When Cd1 S2 Zn1 (P-4m2) is calculated with MS2, the electron effective mass m* is 0.17 m0. We ran DFT-PBEsol on antifluorite lithium selenide (under uniaxial strain of -0.8% in the [001] direction) (remark: doubtful) and found that its electron effective mass m* is 0.37 m0. When B1 Ga1 P2 (P3m1) is calculated with DFT-PBEsol (remark: doubtful: the gap is so narrow that the bands may be inverted), the electron effective mass m* is 0.32 m0. We ran PBE+D4 on rock-salt sodium bromide (Fm-3m) (at 4 gigapascals) and found that its electron effective mass m* is 0.30 m0. When rock-salt barium sulfide (-0.5% isotropic strain within the (001) plane) is calculated with PBE+D3 (remark: doubtful), the electron effective mass m* is 0.40 m0. When wurtzite magnesium telluride (P6_3mc) is calculated with GLLB-SC, the electron effective mass m* is 0.21 m0. When half-Heusler TiPdGe is calculated with DFT-PBEsol, the electron effective mass m* is 1.13 m0. We ran DFT-PBEsol on Al3 Ga1 N4 (I-42m) (-4.5% isotropic strain within the (100) plane) (remark: doubtful) and found that its electron effective mass m* is 0.38 m0. We ran DFT-PBEsol on As2 C1 Ca1 (R-3m) (remark: doubtful) and found that its electron effective mass m* is 0.93 m0. We ran DFT-PBEsol on Al2 As1 P1 (P-4m2) and found that its electron effective mass m* is 0.29 m0. We ran r²SCAN+D4 on Al1 In1 N2 (R3m) (keeping the GaAlN2 lattice) and found that its electron effective mass m* is 0.23 m0. We ran DFT-r2SCAN on Ge1 O4 Si1 (I-4) and found that its electron effective mass m* is 0.54 m0. We ran DFT-PBEsol on zinc-blende gallium arsenide (F-43m) (-3% isotropic strain within the (111) plane) and found that its electron effective mass m* is 0.04 m0. In the lab, unstrained GaAs (zinc blende, F-43m) shows an electron mass of 0.0665 m_e (cyclotron resonance). We ran DFT-PBE on In1 N2 Sc1 (P-4m2) ((001) in-plane biaxial strain of +1%, no out-of-plane cell relaxation) and found that its electron effective mass m* is 0.26 m0. We ran DFT-PBE on zinc silicon nitride (R-3m) (+0.8% isotropic strain within the (0001) plane) and found that its electron effective mass m* is 0.43 m0. When InGa2PAs2 (I-4m2) is calculated with DFT (LDA), the electron effective mass m* is 0.03 m0. We ran DFT (LDA) on Al1 Ga2 N3 (I-4m2) and found that its electron effective mass m* is 0.23 m0. We ran DFT-r2SCAN on O3-NaScO2 (+2% isotropic strain within the (0001) plane) and found that its electron effective mass m* is 1.25 m0. We ran DFT-PBE on half-Heusler titanium nickel tin (at 2.5 gigapascals) and found that its electron effective mass m* is 0.77 m0. As measured, TiNiSn (half-Heusler, F-43m) has an electron mass of 1.9 m_e (polycrystal, 1.3e+19 carriers per cm³, 298 K, density-of-states, derived from Seebeck coefficient and carrier density, minor Ti6Sn5 and Sn phases, Seebeck and Hall). When cubic cadmium fluoride (+2.4% isotropic strain within the (001) plane) is calculated with DFT-PBEsol, the electron effective mass m* is 0.37 m0. Measurements on unstrained CdF2 (Fm-3m) find an electron mass of 0.4 m_e. We ran DFT-PBEsol on LiZnP (F-43m) (at 12 GPa) and found that its electron effective mass m* is 0.31 m0. We ran DFT-PBE on I4 K1 Li3 (Pm-3m) and found that its electron effective mass m* is 0.32 m0. When 2H-tin disulfide (-1% isotropic strain within the (0001) plane) is calculated with r²SCAN+D3(BJ), the electron effective mass m* is 0.42 m0. We ran DFT-r2SCAN on As2 Ca1 Zn2 (P-3m1) and found that its electron effective mass m* is 0.19 m0. We ran DFT-PBEsol on NaSbF6 (Fm-3m) (+3% uniaxial strain along [111], other dimensions held) and found that its electron effective mass m* is 0.88 m0. When C2 Si1 Ti1 (P3m1) (uniaxial strain ∥ [0001]: +2%, transverse dimensions constant) is calculated with DFT (LDA) (remark: doubtful), the electron effective mass m* is 0.26 m0. We ran DFT-PBEsol on Li1 Na5 S3 (Imm2) and found that its electron effective mass m* is 0.29 m0. When 3C-SiC (F-43m) (-3.6% biaxial strain in the (001) plane) is calculated with PBEsol+D3(BJ), the electron effective mass m* is 0.28 m0. In experiments on unstrained SiC (zincblende, F-43m), the electron mass is 0.31 m_e. When thallium chloride (Fm-3m) is calculated with WC, the electron effective mass m* is 0.32 m0. In experiments on TlCl (Pm-3m), the electron mass is 0.56 m_e (polaron mass, cyclotron resonance). We ran PBEsol+D3(BJ) on potassium phosphide (Fm-3m) and found that its electron effective mass m* is 0.15 m0. When wurtzite zinc oxide is calculated with PW91, the electron effective mass m* is 0.15 m0. When it is measured, the electron mass is 0.24 m_e (298 K). When antifluorite lithium telluride is calculated with PBEsol+D3, the electron effective mass m* is 0.35 m0.